{"compound": "Mg1 Nb2 O6", "space_group": "P-421m, No. 113", "system": "substitutional Ir on the Nb site (IrNb) (site 1 of 2), substitution level 1/8", "method": "PBEsol", "net spin moment of the cell [μB]": 2}
{"compound": "cubic SrTiO3", "method": "rigid-ion Morse (force field)", "bulk modulus [GPa]": 169, "observed": "bulk modulus = 179 GPa"}
{"compound": "Ag1 In1", "space_group": "P-6m2, No. 187", "system": "(11-20) facet, t_film = 11.1 Å", "method": "vdW-DF-cx", "density of states within about 0.2 eV of the Fermi level [states/eV per atom]": 0.375}
{"compound": "B1 C1 Nb2 Ta2", "space_group": "P-3m1, No. 164", "system": "(10-10) facet, t_film = 8.1 Å", "method": "rev-vdW-DF2", "remark": "doubtful: it includes the strain energy of another functional's geometry", "surface energy [J/m²]": 3.5}
{"compound": "ZrTi2N3", "space_group": "Immm", "system": "(001) surface, 9.3 Å film", "method": "rev-vdW-DF2", "remark": "doubtful: it includes the strain energy of another functional's geometry", "surface energy [J/m²]": 3.1}
{"compound": "Ge2 Si2 Ta1 W1", "system": "slab cut parallel to the (100) plane, film thickness ~8 Å, plane indexed on the ordered lattice, Sn replacing the outermost Ge atoms", "method": "r²SCAN+SOC", "work function [eV]": 4.7}
{"compound": "Bi1 Br6 In1", "system": "2D slab, biaxially strained in-plane by +2.4%", "method": "HSE06", "ionization energy [eV]": 7.8}
{"compound": "Ti2CN", "space_group": "R-3m", "system": "(11-20) surface, 9.0 Å film", "method": "MACE-MPA-0 (machine-learned potential)", "surface energy [J/m²]": 3.1}
{"compound": "Al2 Ga1 In1 P4", "space_group": "P-42m, No. 111", "method": "GFN1-xTB (tight binding)", "highest zone-centre vibration of the computed cell [cm⁻¹]": 370.4}
{"compound": "Ge3 Si4 Sn1", "space_group": "P-43m, No. 215", "method": "GFN1-xTB (tight binding)", "volume [Å³ per atom]": 24}
{"compound": "As3 Ga1 In2", "space_group": "I-4m2, No. 119", "method": "PET-OMat-S (machine-learned potential)", "formation energy [eV per atom]": -0.3}
{"compound": "GaAl5P3As3", "space_group": "P3m1", "system": "neutral P-on-As antisite (site 2 of 3), 48-atom cell", "method": "mBJ", "calculated widest gap near the Fermi level [eV]": 1.996, "calculated gap between filled and empty levels [eV]": 1.996}
{"compound": "In2TeSe", "space_group": "Cm", "system": "sheet, 2 layers", "method": "HSE06@PBE", "calculated smallest direct gap [eV]": 1.531}
{"compound": "B2 C4 Sc3 Zr1", "space_group": "Amm2, No. 38", "method": "PET-OMAD-S (machine-learned potential)", "formation energy [eV per atom]": -0.7}
{"compound": "paraelectric LiTaO3", "method": "PBE", "calculated band gap [eV]": 3.3, "observed": "LiTaO3 (R3c): band gap = 4.5 eV (UV absorption edge)"}
{"compound": "Ge1 Si1", "space_group": "P1, No. 1", "system": "substitutional Mn on the Si site (MnSi) (site 5 of 5), substitution level 1/15", "method": "PET-OMat-S (machine-learned potential)", "substitution energy [eV]": 1.8}
{"compound": "In2AlP2As", "space_group": "Cm", "system": "(010) surface, 10.3 Å film", "method": "PBE0@PBE", "calculated smallest direct gap [eV]": 2.680}
{"compound": "Ga2AlN3", "space_group": "P3m1", "system": "Hg substituting for Ga (site 2 of 2), 1 in 8", "method": "PBEsol", "remark": "doubtful: it includes the strain energy of another functional's geometry", "substitution energy [eV]": 4.9}
{"compound": "Ca1 Cu1 P1", "space_group": "P63/mmc, No. 194", "system": "neutral vacant Ca site (VCa), cell size N_atoms = 24", "method": "r²SCAN+rVV10", "density of states within about 0.4 eV of the Fermi level [states/eV per atom]": 0.201}
{"compound": "Pb2HfTiO6", "space_group": "P4mm", "system": "neutral Ti vacancy, 40-atom cell, from the pure elements", "method": "PW91", "remark": "doubtful: it includes the strain energy of another functional's geometry", "formation energy [eV]": 12.7}
{"compound": "Al1 In3 N6 Sc2", "space_group": "C2/m, No. 12", "method": "PBE", "remark": "doubtful", "electron effective mass [electron masses]": 0.23}
{"compound": "AlWMo", "space_group": "I4mm", "method": "r2SCAN", "density of states within about 0.2 eV of the Fermi level [states/eV per atom]": 0.740, "mean Fermi velocity [10⁵ m/s]": 3.728}
{"compound": "InSb", "system": "(100) film, about 12 Å thick, with N for the outermost Sb", "method": "rVV10", "remark": "doubtful", "work function [eV]": 4.6}
{"compound": "beta-Ge3N4", "system": "(0001) facet, t_film = 4.7 Å", "method": "PBE", "ionization energy [eV]": 6.1}